crystal & space group & functional & volume per atom [Å³ per atom] & experiment \\
\hline
HfZrCN & P3m1 & PW91 & 12.4 & - \\
RuO$_2$ & P4$_2$/mnm & GFN1-xTB (tight binding) & 10.6 & volume 10.46 Å³/atom (diffraction) \\